First-principles data

Ba<sub>2</sub>LaSbO<sub>6</sub> (R-3) (biaxially strained by -0.5% in the (0001) plane) was studied in GGA-PBEsol, where its energy relative to the unstrained cell equals 0.585 meV/atom and its mean in-plane stress, positive in tension equals -1.036 GPa.
WNi3 (Pmmn) was studied in r²SCAN, where its volume equals 11.6 Å³/atom.
MgAg2GeS4 (I-42m) was studied in revM06, where its calculated band gap equals 3.59 eV.
Within GGA-PBEsol, SrPbGe2O6 (Fm-3m) (-1.5% uniaxial strain along [111]) is found to have an energy relative to the unstrained cell of 2.876 meV/atom and a uniaxial stress, positive in tension of -5.324 GPa.
Within r2SCAN+rVV10, Ti<sub>2</sub>SnPtS<sub>8</sub> (P3m1) is found to have a lattice constant a of 3.516 Å, a lattice constant c of 22.73 Å, a density of 4.544 g/cm³ and a mean distance to the nearest neighbour of 2.452 Å.
Within SevenNet-l3i5 (machine-learned potential), Zr3NbIn2C2 (P3m1) is found to have a volume of 18.0 Å³/atom.
Within GGA-PBEsol, ZrHfO<sub>4</sub> (Pmmm) is found to have a calculated band gap of 3.53 eV.
ScICl (P1) (P1 ordering) was studied in r2SCAN+D3(BJ) (remark: doubtful: the cells may differ in a second way, such as a distortion that only some of them made, so their differences needn't come from the stated change), where its density of states within about 0.4 eV of the Fermi level equals 0.635 states/eV per atom.
Within HSE, LiOsF<sub>6</sub> (R-3) (remark: doubtful: two programs disagree under PBEsol) is found to have a volume of 13.7 Å³/atom.
CaEuFe<sub>4</sub>Si<sub>4</sub> (Cmmm) (biaxially strained by -3% in the (010) plane) was studied in MACE-MPA-0 (machine-learned potential), where its volume equals 15.2 Å³/atom.
Within rev-vdW-DF2, H2Ca2O3 (P-3m1) (-0.8% uniaxial strain along [11-20]) is found to have a median energy of the optical transitions of 9.515 eV, an energy relative to the unstrained cell of 0.349 meV/atom and a uniaxial stress, positive in tension of -0.912 GPa.
L12 Fe<sub>3</sub>Ga was studied in WC, where its density of states within about 0.2 eV of the Fermi level equals 0.586 states/eV per atom, its mean Fermi velocity equals 2.541 10⁵ m/s, its spin polarisation near the Fermi level equals 2.61 %, its largest spin moment on one atom equals 2.256 μB, its magnetocrystalline anisotropy (positive for an easy axis) equals 0.000 meV/atom and its magnetocrystalline anisotropy per volume (positive for an easy axis) equals 0.000 MJ/m³. Experimentally, Fe3Ga (Fm-3m) has an ordered moment of 2.5 μB (for Fe).
Within GGA-PBEsol, ZnCdGe2P2As2 (C2) (+1.5% shear strain between [010] and [100]) is found to have a hole mass (harmonic mean over directions) of 0.095 m_e, an energy relative to the unstrained cell of 0.798 meV/atom and a shear stress of 0.765 GPa.
CdCu4S5 (I-4) was studied in GGA-PBEsol, where its calculated band gap equals 0.00 eV.
Within r²SCAN, Co<sub>2</sub>PdSiO<sub>4</sub> (Fmm2) (biaxially strained by +1.5% in the (001) plane) is found to have a net moment of 0.75 μB/atom.
Au<sub>2</sub>GaGe<sub>2</sub> (Cmc2<sub>1</sub>) was studied in r²SCAN, where its energy of formation equals 0.02 eV/atom.
Within HSE, W<sub>3</sub>GaC<sub>2</sub> (P6<sub>3</sub>/mmc) (at 4 GPa) is found to have a calculated band gap of 0.00 eV.
Within r²SCAN, PdF<sub>3</sub> (R-3c) is found to have a calculated band gap of 0.00 eV.
Ti<sub>2</sub>CoRuSi<sub>2</sub> (R3m) was studied in r²SCAN, where its energy of formation equals -0.35 eV/atom.
Within MS0, Cs<sub>2</sub>SrTe<sub>2</sub>O<sub>8</sub> (R-3m) is found to have a calculated smallest direct gap of 3.370 eV.
Within GGA-PBEsol, Li<sub>3</sub>CrO<sub>3</sub>H<sub>3</sub> (R3) (remark: doubtful) is found to have a mean electron mass of 4.74 m_e.
IrNi<sub>3</sub>Cu<sub>2</sub> (P-3m1) was studied in r²SCAN, where its density of states within about 0.4 eV of the Fermi level equals 0.969 states/eV per atom, its spin polarisation near the Fermi level equals -48.45 %, its shear modulus (Hill average) equals 83.90 GPa, its Young's modulus (Hill average) equals 222.2 GPa, its elastic constant C11 equals 359.4 GPa and its elastic constant C12 equals 155.8 GPa.
Cu<sub>2</sub>MnHfS<sub>4</sub> (Fmm2) was studied in PBEsol+U (remark: doubtful), where its hole mass (harmonic mean over directions) equals 1.224 m_e.
Ti<sub>2</sub>Co (Fd-3m) was studied in GGA-PBEsol, where its lattice constant a equals 11.07 Å, its density equals 6.052 g/cm³ and its mean distance to the nearest neighbour equals 2.478 Å. In experiments on Ti2Co (Fd-3m), a = 11.3 Å (cubic).
Within r²SCAN, HfTiV<sub>2</sub>N<sub>4</sub> (Pmm2) (uniaxial strain ∥ [001]: +1.6%) is found to have a volume of 9.8 Å³/atom.
Within PET-OMat-S (machine-learned potential), Pb<sub>2</sub>Mg<sub>2</sub>SSe<sub>3</sub> (P4mm) (biaxially strained by +3% in the (110) plane) is found to have an energy relative to the unstrained cell of 12.94 meV/atom and a mean in-plane stress, positive in tension of 2.369 GPa.
Within LDA, FeSi2 (Fm-3m) is found to have a density of states within about 0.2 eV of the Fermi level of 0.845 states/eV per atom, a mean Fermi velocity of 4.185 10⁵ m/s and an energy relative to the Cmce structure of 182.5 meV/atom.
Pb2CdBeS4 (P3m1) was studied in r²SCAN, where its calculated smallest direct gap equals 1.226 eV.
Nb2MoGe2Si4 (C2) (at 6 GPa) was studied in N12, where its reflectance at 589 nm equals 53.72 %, its refractive index at 589 nm equals 5.091, its extinction coefficient at 589 nm equals 2.626, its refractive index at 193 nm equals 1.986 and its extinction coefficient at 193 nm equals 3.608.
K2MnGeF6 (R-3) (+1% biaxial strain in the (0001) plane) was studied in PBEsol+DMFT, where its largest lasting moment of a d shell in the paramagnet equals 4.910 μB and its largest instantaneous moment of a d shell equals 4.918 μB.
Ca2AuO2Cl (R-3m) (-1% biaxial strain in the (0001) plane) was studied in r²SCAN, where its mean electron mass equals 0.56 m_e.
Within PET-OMat-S (machine-learned potential), Mg<sub>4</sub>Ta<sub>2</sub>Ni<sub>3</sub>Pd<sub>3</sub> (P4/mmm) is found to have a lowest optical phonon at the zone centre (negative if imaginary) of 80.36 cm⁻¹.